Simulation summary

Calculations on AlInSb2 (No. 156) with GGA-PBEsol yield a bulk modulus of 48 GPa. Calculations on Tc (Fm-3m) with DFT-LDA yield a bulk modulus of 340 GPa. Experimentally, Tc (hcp, P63/mmc) has a bulk modulus of 281 GPa (polycrystal, 298 K). Calculations on TlSe-type TlInTe2 (I4/mcm) with GGA-PBEsol yield a bulk modulus of 27 GPa. In experiments on it, the bulk modulus is 19.4 GPa (tetragonal TlSe-type (B37), powder, high-pressure synchrotron XRD). With GGA-PBEsol, we obtain for rock-salt RbI (Fm-3m) a bulk modulus of 11 GPa. Experiment gives it a bulk modulus of 11.1 GPa.